Cd5ZnSSe5 (Pm, monoclinic)
functional: PBE
hole mass (harmonic mean over directions): 0.170 m_e

Heusler FeCo2Ge (Fm-3m)
functional: r2SCAN
mean Fermi velocity: 9.795 10⁵ m/s
largest spin moment on one atom: 3.106 μB

Zn2SiO4-II, -0.75% biaxial strain in the (001) plane
functional: r2SCAN
lattice constant a: 6.971 Å
lattice constant c: 6.518 Å
density: 4.673 g/cm³
mean distance to the nearest neighbour: 1.730 Å
shortest distance from Si to its first shell of neighbours: 1.638 Å
longest distance from Si to its first shell of neighbours: 1.638 Å
expt.: unstrained Zn2SiO4 (I-42d): a = 7.007, c = 6.464 Å (diffraction structure refinement); unstrained Zn2SiO4 (willemite, R-3): density 4 g/cm³ (specific gravity of mineral)

HfTiS6, sheet
functional: HSE06
calculated band gap: 1.49 eV

rutile GeO2 (P4_2/mnm, tetragonal), -0.75% uniaxial strain along [110]
functional: rigid-ion Morse (force field)
lowest optical phonon at the zone centre (negative if imaginary): 217.4 cm⁻¹

wurtzite CdTe (P6_3mc, hexagonal)
functional: LDA
volume: 33.2 Å³/atom
expt.: CdTe (F-43m): volume 34.01 Å³/atom (diffraction)

VSe2 (P-3m1, trigonal), on the lattice of HfSe2
functional: HSE06
largest spin moment on one atom: 1.460 μB

Ni3Zn3Ge2 (Pmm2, orthorhombic), +3.38% shear strain between [001] and [010]
functional: r²SCAN+rVV10
density of states within about 0.2 eV of the Fermi level: 0.368 states/eV per atom
energy relative to the unstrained cell: 2.244 meV/atom
shear stress: 1.699 GPa